PBE+U run on V₈TlO₁₃ (space group P1, #1) finished: highest spin moment of any atom = 1.880 μB
GGA-PBE run on AgInSn (space group Cm, #8), -1% biaxial strain in the (010) plane finished: lattice strain perpendicular to the (010) planes = 1.130 %
revPBE run on Hf₂ZrCN₂ (space group I4/mmm, #139) finished: density of states within about 0.2 eV of the Fermi energy = 0.252 states/eV per atom
GW (G0W0@PBE) run on t-ZrO₂ finished: computed minimum direct energy gap = 5.609 eV; vs experimental value: ZrO2 (tetragonal, P42/nmc): smallest direct gap = 5.87 eV (film, nanostructure, 5 nm layers in Al2O3 nanolaminate, Al2O3 absorption subtracted, optical transmission and reflection)
GGA-PBEsol run on PbZnSSe (space group P3m1) finished: average volume per atom = 26.9 A^3/atom
GGA-PBEsol run on BiAlO₃ (space group Pmm2, #25), at 12 GPa finished: density of states within about 0.2 eV of the Fermi energy = 0.359 states/eV per atom
PBE+D3(BJ) run on BiSb₃Te₆ (space group R3m, #160), +1% biaxial strain in the (0001) plane finished: lattice strain perpendicular to the (0001) planes = -1.076 %
PBE+D3(BJ) run on AgNa₂N (space group P4/mmm, #123) finished: density of states at the Fermi energy = 0.244 states/eV per atom, mean carrier speed at the Fermi energy = 2.281 10⁵ m/s
BLYP run on La₃Sc (space group Imm2, #44), -2.4% uniaxial strain along [010] finished: average volume per atom = 35.8 A^3/atom
GGA-PBEsol run on Ti₃Co₃GeSi₂ (space group P-6, #174), +2.4% uniaxial strain along [1-100] finished: density of states within about 0.2 eV of the Fermi energy = 0.834 states/eV per atom
WC run on MnFePtPd (space group Cmmm) finished: magnetization M = 1.78 μB/atom
MACE-MPA-0 (machine-learned potential) run on Co₂PdFe (space group P2₁/m, #11), -1.5% biaxial strain in the (001) plane finished: average volume per atom = 12.5 A^3/atom
HSE run on YI₃, freestanding sheet, on the lattice of BiI3 finished: conduction band minimum below the vacuum level = 3.11 eV
HSE run on Sb2SeTe2, sheet, +4.8% biaxial strain in its plane finished: computed energy band gap = 0.55 eV
DFT-LDA run on Si₂GeSn (space group R3m, #160), +3% biaxial strain in the (10-10) plane, other dimensions held finished: density of states within about 0.2 eV of the Fermi energy = 0.066 states/eV per atom
PET-MAD-S 1.6 (machine-learned potential) run on LaPt₂GePb (space group Pmm2, #25) finished: average volume per atom = 21.8 A^3/atom
PBE0 run on cubic InN finished: computed minimum direct energy gap = 1.006 eV; vs experimental value: band gap = 0.61 eV (zincblende, direct)
GGA-PBEsol run on SiO₂ (space group P6₂22, #180), -0.5% biaxial strain in the (0001) plane finished: average volume per atom = 13.8 A^3/atom; vs experimental value: unstrained SiO2 (P6222): volume = 13.23 Å³/atom (diffraction)
GGA-PBE run on Sc₄InGaN₆ (space group C2/m, #12) finished: me* = 0.50 m_0
GGA-PBE run on Sr₂MnCoO₆ (space group Fm-3m, #225), -2.4% uniaxial strain along [110], other dimensions held finished: magnetization M = 0.55 μB/atom
AM05 run on Cd₂HgS₂Se (space group P3m1, #156), at 0.5 GPa finished: average volume per atom = 26.0 A^3/atom
GGA-PBE run on ZrGe₂SiO₈ (space group Immm, #71) finished: formation enthalpy = -2.18 eV atom⁻¹
GFN1-xTB (tight binding) run on NiSi₂ (space group Fm-3m, #225), at 3 GPa (remark: without LO-TO splitting) finished: highest Γ-point phonon frequency = 213 1/cm
GGA-PBEsol run on GeSi₃O₈ (space group P2/m, #10) finished: average volume per atom = 8.3 A^3/atom
RPBE run on Ge3Si2C (space group P3m1), +1% biaxial strain in the (11-20) plane finished: density of states within about 0.2 eV of the Fermi energy = 0.071 states/eV per atom
PET-OMat-S (machine-learned potential) run on BaSrHf₂Au₄Bi₄ (space group R3m, #160) finished: formation enthalpy = -0.36 eV atom⁻¹
r²SCAN run on W2MoSe9 (space group Cmmm) finished: density of states within about 0.4 eV of the Fermi energy = 0.731 states/eV per atom
GGA-PBE run on Mg₄SnGeSi₂N₈ (space group P1, #1) finished: longest Sn–X distance (X = first-shell neighbor) = 2.084 Å
MACE-MPA-0+D3(BJ) (machine-learned potential) run on HgZnS₂ (space group P6₃mc, #186) (remark: without LO-TO splitting) finished: highest Γ-point phonon frequency = 328 1/cm
PBE+D3(BJ) run on W₃ZrS₈ (space group P-6m2, #187) finished: formation enthalpy = -1.01 eV atom⁻¹
MACE-MPA-0 (machine-learned potential) run on CoPdGeSi (space group Pmn2₁, #31) finished: incompressibility = 148 GPa
MACE-MPA-0 (machine-learned potential) run on TiAlCu₂ (space group P4mm, #99) finished: formation enthalpy = -0.21 eV atom⁻¹